First-principles data

According to PBEsol, the C49 titanium disilicide(0 0 1) surface in Cmcm (thickness t = 5.3 Å) has a surface energy σ of 1.9 J/m^2.
At the vdW-DF2 level, the Cu$_3$Se$_2$(1 0 0) surface in P$\bar{4}$2$_1$m (thickness t = 12.5 Å) shows a vacuum work function of 5.6 eV.
According to MACE-MPA-0 (machine-learned potential), the neutral point defect Cu$_{i}$ in β-cristobalite silica in I$\bar{4}$2d (O-rich chemical potentials, 24 atoms per supercell, biaxial ε$_∥$ = +1% in (001)) has a defect formation energy of 3.1 eV.
At the r2SCAN level, a (010)-oriented slab of Pt$_3$Sc$_2$Si$_2$ (with a thickness of about 13 Å) shows a density of states N(E) averaged over approximately E$_F$ ± 0.2 eV of 0.374 states/eV per atom.
At the PBE0@PBE level, a (10$\bar{1}$1)-oriented surface of lonsdaleite (carbon) (4.8 Å thick hydrogen-passivated film) shows a calculated E$_g$ (direct) of 4.563 eV. Experiment gives bulk C (diamond, Fd-3m) a smallest direct gap of 7.02 eV (single crystal, 295 K, reflectance).
According to PBEsol, the (100) surface of ZrO2 in P42/nmc (3.6 Å film) has a conduction band minimum below the vacuum level of 2.6 eV. As measured, ZrO2 (phase not stated) has an electron affinity of 2.4 eV.
According to PBEsol, the neutral point defect V$_{In}$ in ordered YSc$_{0.5}$In$_{0.5}$N$_2$ in R3m (32-site supercell) has an average nearest-neighbor outward relaxation at the defect site of 0.118 angstrom and a largest displacement of a host atom of 0.124 angstrom.
According to vdW-DF-cx, the germanium dioxide(1 0 0) surface in P4$_3$2$_1$2 (thickness t = 10.0 Å) has an ionization potential (IP) of 8.4 eV.
According to PET-MAD-S 1.6 (machine-learned potential), PbGeSi$_4$N$_8$ in Pm (remark: doubtful: the cell and its end members may not have kept one structure) has an energy of mixing ΔE$_{mix}$ (reference states: GeSi$_2$N$_4$ and PbSi$_2$N$_4$, both in space group Pm) of 40.25 meV per atom.
At the MACE-MPA-0 (machine-learned potential) level, ferroelectric lithium niobate shows an average volume per atom of 11 A^3/atom. As measured, it has a volume of 10.62 Å³/atom (300 K, diffraction).
At the PBE level, the neutral point defect V$_{Se}$ in ordered ZnS$_{0.5}$Se$_{0.5}$ in R3m (pure-element reservoirs, 28-atom supercell) (remark: doubtful: it includes the strain energy of another functional's geometry) shows a defect formation energy of 2.5 eV.
According to PBE0@PBE, a 2D sheet of ordered Al$_{0.5}$Ga$_{0.5}$Cl$_3$ in C2 (2 layers thick) has a calculated band gap of 6.0 eV.
At the rVV10 level, PbGeSe$_2$ in Pmc2$_1$ shows a D$_{calc}$ of 6.625 g cm⁻³, a mean nearest-neighbour (NN) spacing of 2.676 angstrom, a cell length a of 4.172 angstrom, a unit-cell edge length b of 4.471 angstrom, a c lattice constant of 11.77 angstrom and an average bond length from Pb to its 3 closest atoms of 2.993 angstrom.
According to LAK, the neutral point defect V$_{Ir}$ in Ir$_2$RuSi$_6$ in P$\bar{3}$m1 (36-site supercell) has a density of states N(E) averaged over approximately E$_F$ ± 0.4 eV of 0.309 states/eV per atom.
According to rev-vdW-DF2, the neutral point defect V$_{Cr}$ in CrMoTe$_4$ in P$\bar{6}$m2 (24-site supercell) has a density of states N(E) averaged over approximately E$_F$ ± 0.4 eV of 0.370 states/eV per atom, a near-E$_F$ spin polarization of 29.28 %, a total spin moment m$_s$ of the cell of 5.429 μB and a maximum site-projected spin moment of 2.061 μB.
At the HSE06 level, a 2D sheet of SnTiZr$_2$N$_4$Cl$_4$ in Fmm2 (2 layers thick) (remark: doubtful) shows an ionization potential (IP) of 7.3 eV.
According to PBE+D3(BJ), a 2D sheet of ordered InTe$_{0.5}$Se$_{0.5}$ in R3m (3 layers thick) (remark: doubtful) has a conduction band minimum below the vacuum level of 4.3 eV.
According to PBE, ScLuO3 in C2/m has an average volume per atom of 12 A^3/atom.
According to HSE06@PBE, a (10-10) film of ZnTe (about 7 Å thick, with Se for the outermost Te) has a calculated E$_g$ (direct) of 2.759 eV.
At the PBE+D3(BJ) level, a 2D sheet of BiSbSTe$_2$ in R3m (3 layers thick) (remark: doubtful) shows a conduction band minimum below the vacuum level of 4.0 eV.
According to HSEsol, the SrGeTeS$_6$(11$\bar{2}$0) surface in P312 (thickness t = 6.3 Å) (remark: doubtful: the cells may differ in a second way, such as a distortion that only some of them made, so their differences needn't come from the stated change) has a calculated band gap of 2.7 eV.
According to LDA, a 2D sheet of Mo$_2$WSe$_6$ in Cm (2 layers thick) (remark: doubtful) has a conduction band minimum below the vacuum level of 4.2 eV.
According to PBEsol, the manganese arsenide(0 0 1) surface in Pnma (thickness t = 11.9 Å) has a surface energy σ of 1.7 J/m^2.
According to WC, a vanadium atom occupying a niobium lattice site in Co$_3$Nb in P6$_3$/mmc (25% V doping) (remark: doubtful) has a density of states N(E) averaged over approximately E$_F$ ± 0.4 eV of 1.165 states/eV per atom.